Computed values

At the SCAN+rVV10 level, Mg2CaNSb [P4/mmm] shows a conduction-band effective mass of 0.06 m_e.
According to HSE06, HfFe4Si3 [P4/mmm] (-3% biaxial strain in (001), no Poisson relaxation) (remark: without LO-TO splitting) has a highest optical phonon frequency at Γ of 496 1/cm.
At the OFR2 level, La3CdO [Pm-3m] (-1% strain applied along the [110] axis) shows a volume of 25.3 Å^3/atom.
At the r2SCAN+rVV10 level, MnRb2F5Br [I4mm] shows a formation enthalpy of -2.77 eV per atom.
According to r2SCAN, TiZrTaSe6 [P3m1] has a DOS within ~0.2 eV of E_F of 0.364 states/eV per atom.
According to LDA, SrNiZn2 [R3m] (on the lattice of SrNiCu2) has a DOS within ~0.2 eV of E_F of 0.532 states/eV per atom and a mean carrier speed at the Fermi energy of 5.608 10⁵ m/s.
At the HSE06 level, Mo2SbP [Pmn21] shows a DOS within ~0.2 eV of E_F of 0.317 states/eV per atom.
In the lab, Mg2Si (Fm-3m) shows a volume of 21.22 Å³/atom (diffraction). According to vdW-DF-C09, Mg2Si [Fm-3m] has a volume of 21.5 Å^3/atom.
At the r2SCAN level, In2ScLaO6 [R-3] (-1.6% strain applied along the [11-20] axis) (remark: without LO-TO splitting) shows a highest optical phonon frequency at Γ of 597 1/cm.
At the SevenNet-0 (machine-learned potential) level, SnMgSe2 [P63mc] (remark: doubtful: it includes the strain energy of another functional's geometry) shows a formation enthalpy of -0.75 eV per atom.
At the r2SCAN level, Zn3Mg2Se4Te [R3m] shows a conduction-band effective mass of 0.15 m_e.
According to HSE06, Sn3AgBa [I4mm] has a calculated E_g of 0.00 eV.